DFT results

| compound | symmetry | case | method | volume [A^3/atom] | measured |
|---|---|---|---|---|---|
| Cs2Se3 | Cmc21 | - | GGA-PBEsol | 36 | volume = 37.86 Å³/atom (diffraction) |
| PdHg₂Zn | Pmm2 | - | PET-OMat-S (machine-learned potential) | 19 | - |
| AlF₃ | Pm3̄m | (001) biaxial strain, ε = -1% | vdW-DF-cx | 12 | unstrained AlF3 (R-3c): volume = 10.90 Å³/atom (diffraction) |
| FeCo2Si | Fm-3m | - | LDA | 10 | - |
| α-Sr₃P₂O₈ | - | (0001) biaxial strain, ε = +1.6% | GGA-PBE | 13 | unstrained Sr3P2O8 (R-3m): volume = 12.76 Å³/atom (300 K, diffraction) |
| LiZr₄N₄Cl₄ | R3̄m | (0001) biaxial strain, ε = -0.75% | PBE+D3(BJ) | 16 | - |
| hcp Pd | P6₃/mmc | - | r²SCAN | 15 | Pd (Fm-3m): volume = 14.75 Å³/atom (diffraction) |
| Ru₇Ir₃ | P3m1 | - | MACE-MPA-0 (machine-learned potential) | 14 | - |
| TaTiRu₃Co₃ | P4mm | - | GGA-PBEsol | 13 | - |
| CuVGe₂O₆ | C2/c | - | PBE+U | 12 | - |
| Ni₃CuSn₂ | P6̄m2 | - | GGA-PBE | 14 | - |
| bcc Ta | - | at 12 gigapascals | GGA-PBEsol | 17 | Ta (Im-3m) at ambient pressure: volume = 18.06 Å³/atom (diffraction) |